Within r²SCAN, fluorite neptunium dioxide is found to have a volume of 13.3 A^3/atom. When it is measured, the volume is 13.37 Å³/atom (diffraction).
NaSrAs [P-62m] was studied in r²SCAN, where its bulk modulus equals 37 GPa.
BaAl2O(BO3)2 [R32, no. 155] was studied in HSE06, where its calculated direct band gap equals 6.43 eV. Experimentally, BaAl2O(BO3)2 (R32) has an optical gap of 6.19 eV.
Within HSE06, NaTlTeCl6 [P312, no. 149] is found to have a calculated direct band gap of 3.35 eV.
Cs6Fe4O9 [C2] was studied in HSE06, where its HSE06 band gap equals 3.72 eV.
Within PBEsol+DMFT at 600 K, MnTiI4 [P2/m, no. 10] (double counting: following, kelvin: 600) is found to have a magnetic-ion share of the DOS at whichever edge of that gap has the smaller share of 84 %.
Within HSE06, LaInTe2 [I41md, no. 109] is found to have a total magnetic moment per atom of 0.00 μB per atom.
Na2FeGaO4 [R-3m, no. 166] was studied in r²SCAN+U, where its volume equals 10.4 A^3/atom.
(ClOF3)2(Cl2) [P-1, no. 2] was studied in HSE06, where its calculated direct band gap equals 3.69 eV.
LaAuSn [F-43m, no. 216] was studied in GGA-PBE, where its volume equals 28.6 A^3/atom.
Within r²SCAN, NiCrSbO6 [P42nm, no. 102] is found to have a ΔHf of -1.57 eV/atom.
GdSeS [Cmce, no. 64] was studied in r²SCAN+D3, where its volume equals 24.3 A^3/atom.
Within r²SCAN, CsRbNaAs7 [P1, no. 1] is found to have a ΔHf of -0.39 eV/atom.
OsO2F [C2, no. 5] was studied in a study of an altermagnet's splitting in HSE06 (with r²SCAN+rVV10's k-mesh correction), where its mean AM spin splitting at the HSE06 level equals 0.066 eV.
Within r²SCAN+U, Sr3LaCrTc3O12 [P1, no. 1] is found to have a density of 6.37 g cm⁻³.
Cs2LiAl3F12 [P4332, no. 212] was studied in r²SCAN0, where its ΔHf equals -3.77 eV/atom.